First-principles data

At the DFT-r2SCAN level, Ti2Ru4Ni2B (space group I4/mmm, No. 139) shows a frequency of the lowest Γ-point optical mode (negative values denote imaginary frequencies) of 90.50 cm^-1.

According to BEEF-vdW, GdCoPbSi2 (space group Aem2) (at 10 GPa) has a DOS within ~0.2 eV of EF of 0.408 states/eV per atom, a spin polarization near EF of -9.76 % and a largest atomic spin magnetic moment of 6.710 μ_B.

At the PBEsol+D3(BJ) level, C13H10N4Se5 (space group C2) (remark: doubtful: the cells may differ in a second way, such as a distortion that only some of them made, so their differences needn't come from the stated change) shows a calculated lowest direct bandgap of 0.745 eV.

At the N12 level, GeCu2O4 (space group C2/c) (-1.5% biaxial strain in the (110) plane) shows a calculated band gap of 0.0 eV.

According to rev-vdW-DF2, FeBi2 (space group I4/mcm, No. 140) (magnetic moments in a 90° spiral) has a total magnetic moment per atom of 0.0 Bohr magnetons per atom.

At the r2SCAN+SOC level, CeGa (space group Pm-3m, No. 221) shows a DOS within ~0.2 eV of EF of 0.673 states/eV per atom, a largest atomic spin magnetic moment of 0.789 μ_B and a maximum magnitude of the site-projected orbital moment of 0.171 μ_B.

At the evGW0@r2SCAN level, AgHgPS2O2 (space group C2) shows a calculated band gap of 3.1 eV.

At the DFT-PBEsol level, CaPdCuGa2 (space group I-4m2, No. 119) (at p = 7.5 GPa) shows an average volume per atom of 17 Å^3/atom.

At the MACE-MPA-0+D3(BJ) (machine-learned potential) level, Ca3LuNP2 (space group Immm) shows a frequency of the lowest Γ-point optical mode (negative values denote imaginary frequencies) of 79.15 cm^-1.

When C12H10Cl2HgN2O4 (P-1) is measured, the volume is 11.63 Å³/atom (298 K, diffraction). At the r2SCAN+D3(BJ) level, C12H10Cl2HgN2O4 (space group P-1, No. 2) shows an average volume per atom of 11 Å^3/atom.

At the rSCAN level, Hf3In2 (space group R-3m, No. 166) (at p = 0.5 GPa) shows a DOS within ~0.2 eV of EF of 0.892 states/eV per atom.

According to DFT-PBEsol, MgNi4Ga3 (space group R-3m, No. 166) has an average volume per atom of 12 Å^3/atom.

According to DFT-PBEsol, Ni3Ti-type TiPt3 (+2% (0001) biaxial strain) has a strain-induced change in total energy of 16.13 meV atom⁻¹ and an average in-plane normal stress (+ tensile, − compressive) of 8.717 GPa.

In the lab, unstrained Cu2MnGeS4 (Pmn21) shows an ordered moment of 4.3 μB (for Mn, neutron diffraction). At the rVV10 level, Cu2MnGeS4 (space group I-42m, No. 121) (+2% (001) biaxial strain) shows a DOS within ~0.2 eV of EF of 0.119 states/eV per atom, a spin polarization near EF of 16.03 %, a largest atomic spin magnetic moment of 4.124 μ_B, a strain-induced change in total energy of 3.838 meV atom⁻¹ and an average in-plane normal stress (+ tensile, − compressive) of 1.589 GPa.

At the PET-OMat-S (machine-learned potential) level, InPd6Te (space group P4/mmm, No. 123) shows an elastic constant C44 of 42.73 GPa, a Poisson's ratio from the Hill-averaged bulk and shear moduli of 0.387, an isotropic aggregate VP of 4.084 km s⁻¹, a polycrystalline shear wave velocity of 1.754 km s⁻¹ and a Debye temperature ΘD from the average sound velocity of 230.8 K.

According to PET-OMat-S (machine-learned potential), V4CrMo (space group Cmmm, No. 65) has a bulk elastic modulus of 194 GPa.